First-principles data

- Y4O (#221): r²SCAN density of electronic states g(E) within roughly 0.4 eV on either side of the Fermi level 1.164 states/eV per atom, frequency of the highest optical mode at Γ in the computed cell 247.7 1/cm
- hexagonal TaB2: PET-MAD-S 1.6 (machine-learned potential) mean atomic volume 9.1 Å³ per atom [observed: volume = 8.98 Å³/atom (diffraction)]